1. Ba2Zn2P3 (C2/m): r2SCAN+rVV10 shifted to the HSE06 gap b-axis refractive index at 589 nm 3.58, refractive index n for 589 nm light polarised nearly normal to the b–c plane 3.84, n(589 nm) at 6° from c 3.98
2. BaMgF6 (C2/m): r2SCAN shifted to the HSE06 gap 589 nm refractive index along an indicatrix axis inclined at 41° to a 1.43, b-axis refractive index at 589 nm 1.53, n(589 nm) at 34° from c 2.32
3. HfTiO4 (Cmmm): r2SCAN shifted to the HSE06 gap index of refraction for a-polarized light (589 nm) 2.29, b-axis refractive index at 589 nm 2.21, n (E ∥ c, λ = 589 nm) 2.40 [measured: HfTiO4 (orthorhombic, Pbcn): refractive index 2.2 (film, at 550 nm, annealed, XPS Hf:Ti 0.38:0.62)]
4. KNaLa2Br8 (P2/m): r2SCAN+rVV10 shifted to the HSE06 gap 589 nm refractive index along an indicatrix axis inclined at 35° to a 1.77, b-axis refractive index at 589 nm 1.83, n(589 nm) at 38° from c 1.86
5. Mg3MnO4 (Cmmm): r2SCAN+U shifted to the HSE06 gap index of refraction for a-polarized light (589 nm) 1.82, b-axis refractive index at 589 nm 1.81, n (E ∥ c, λ = 589 nm) 1.81
6. La4As2S9 (Pbcn): r2SCAN+rVV10 shifted to the HSE06 gap index of refraction for a-polarized light (589 nm) 2.70, b-axis refractive index at 589 nm 2.76, n (E ∥ c, λ = 589 nm) 2.70
7. SrNdH5 (I4_1md): r2SCAN shifted to the HSE06 gap real part of the refractive index at 589 nm with the electric field perpendicular to c 2.45, n (E ∥ c, λ = 589 nm) 2.42
8. Pu4MoO10 (R-3m): r2SCAN shifted to the HSE06 gap real part of the refractive index at 589 nm with the electric field perpendicular to c 2.96, n (E ∥ c, λ = 589 nm) 3.00
9. Ba4HfRu3O12 (R-3m): r2SCAN shifted to the HSE06 gap real part of the refractive index at 589 nm with the electric field perpendicular to c 2.00, n (E ∥ c, λ = 589 nm) 2.09
10. MoBr2Cl2 (C2/m): r2SCAN+U+rVV10 shifted to the HSE06 gap n(589 nm) at 53° from c 2.27, 589 nm refractive index along an indicatrix axis inclined at 16° to a 3.34, RI at 589 nm (vibration direction 9° from b) 3.91
11. Ba2MgMo4(P2O7)4 (P1): r2SCAN+U shifted to the HSE06 gap n(589 nm) at 47° from c 1.76, RI at 589 nm (vibration direction 39° from b) 1.78, 589 nm refractive index along an indicatrix axis inclined at 38° to a 1.81
12. Ba2CrNbS6 (C2/m): r2SCAN shifted to the HSE06 gap 589 nm refractive index along an indicatrix axis inclined at 14° to a 3.96, b-axis refractive index at 589 nm 4.03, n(589 nm) at 37° from c 4.52
13. NaYMgWO6 (P2_1): r2SCAN shifted to the HSE06 gap refractive index at 589 nm nearly normal to the ab plane 2.03, 589 nm refractive index along an indicatrix axis inclined at 6° to a 2.07, b-axis refractive index at 589 nm 2.08
14. CsNaHfS3 (Cmcm): r2SCAN+rVV10 shifted to the HSE06 gap index of refraction for a-polarized light (589 nm) 2.15, b-axis refractive index at 589 nm 2.17, n (E ∥ c, λ = 589 nm) 2.32
15. Ga2CrPuO8 (Cmmm): r2SCAN shifted to the HSE06 gap index of refraction for a-polarized light (589 nm) 2.86, b-axis refractive index at 589 nm 2.36, n (E ∥ c, λ = 589 nm) 2.93
16. LiTaO2F2 (P2_1/c): r2SCAN shifted to the HSE06 gap 589 nm refractive index along an indicatrix axis inclined at 3° to a 1.79, b-axis refractive index at 589 nm 1.83, refractive index at 589 nm nearly normal to the ab plane 1.95
17. K2NaVI6 (R-3): r2SCAN+U+rVV10 shifted to the HSE06 gap real part of the refractive index at 589 nm with the electric field perpendicular to c 2.28, n (E ∥ c, λ = 589 nm) 2.02
18. AgBiBr4 (P2/m): r2SCAN shifted to the HSE06 gap with spin–orbit coupling 589 nm refractive index along an indicatrix axis inclined at 39° to a 2.41, b-axis refractive index at 589 nm 2.50, n(589 nm) at 18° from c 2.61
19. Mn(SeO4)2 (C2/m): r2SCAN+rVV10 shifted to the HSE06 gap b-axis refractive index at 589 nm 1.84, refractive index at 589 nm nearly normal to the ab plane 2.22, 589 nm refractive index along an indicatrix axis inclined at 8° to a 2.25
20. Ag2InAsTe4 (I-4): r2SCAN+rVV10 shifted to the HSE06 gap real part of the refractive index at 589 nm with the electric field perpendicular to c 3.45, n (E ∥ c, λ = 589 nm) 3.99
21. double perovskite Sr2ScReO6: r2SCAN shifted to the HSE06 gap n(589 nm) at 35° from c 0.53, 589 nm refractive index along an indicatrix axis inclined at 36° to a 1.44, RI at 589 nm (vibration direction 45° from b) 2.58
22. dashkovaite (C2H6MgO6): r2SCAN+rVV10 shifted to the HSE06 gap b-axis refractive index at 589 nm 1.50, n(589 nm) at 42° from c 1.50, 589 nm refractive index along an indicatrix axis inclined at 34° to a 1.57
23. Pb8MnFe2F24 (P21/c): r2SCAN+U shifted to the HSE06 gap n(589 nm) at 40° from c 1.79, 589 nm refractive index along an indicatrix axis inclined at 25° to a 1.84, b-axis refractive index at 589 nm 1.84
24. Ga4Se3S (P6_3mc): r2SCAN+rVV10 shifted to the HSE06 gap real part of the refractive index at 589 nm with the electric field perpendicular to c 2.82, n (E ∥ c, λ = 589 nm) 2.89 [measured: Ga4Se3S (alloy, P-6m2): refractive index 2.78 (in the basal plane, 300 K, near-normal reflectance)]
25. CsTiPo2 (C2/c): r2SCAN+rVV10 shifted to the HSE06 gap RI at 589 nm (vibration direction 7° from b) 2.60, refractive index n for 589 nm light polarised nearly normal to the b–c plane 2.67, n (E ∥ c, λ = 589 nm) 3.43
26. KNa(SH)2 (C2/m): r2SCAN+rVV10 shifted to the HSE06 gap n (E ∥ c, λ = 589 nm) 1.79, b-axis refractive index at 589 nm 1.81, index of refraction for a-polarized light (589 nm) 1.84
27. YBiCu2O2Se2 (P4mm): r2SCAN shifted to the HSE06 gap real part of the refractive index at 589 nm with the electric field perpendicular to c 3.26, n (E ∥ c, λ = 589 nm) 3.29
28. CuZn11Mo12O48 (P1): r2SCAN shifted to the HSE06 gap RI at 589 nm (vibration direction 49° from b) 1.92, 589 nm refractive index along an indicatrix axis inclined at 12° to a 1.93, n(589 nm) at 24° from c 1.94
29. C26H36N2O4 (P-1): r2SCAN+rVV10 shifted to the HSE06 gap n(589 nm) at 36° from c 1.55, 589 nm refractive index along an indicatrix axis inclined at 23° to a 1.86, RI at 589 nm (vibration direction 33° from b) 1.96
30. AgC4O2Br2 (P21/c): r2SCAN+rVV10 shifted to the HSE06 gap n(589 nm) at 10° from c 1.94, b-axis refractive index at 589 nm 1.97, refractive index n for 589 nm light polarised nearly normal to the b–c plane 2.11
31. AgAuGa2S4 (I-4): r2SCAN shifted to the HSE06 gap real part of the refractive index at 589 nm with the electric field perpendicular to c 2.92, n (E ∥ c, λ = 589 nm) 2.73
32. Ag2CoI4 (I-42m): r2SCAN+U+rVV10 shifted to the HSE06 gap real part of the refractive index at 589 nm with the electric field perpendicular to c 2.22, n (E ∥ c, λ = 589 nm) 2.24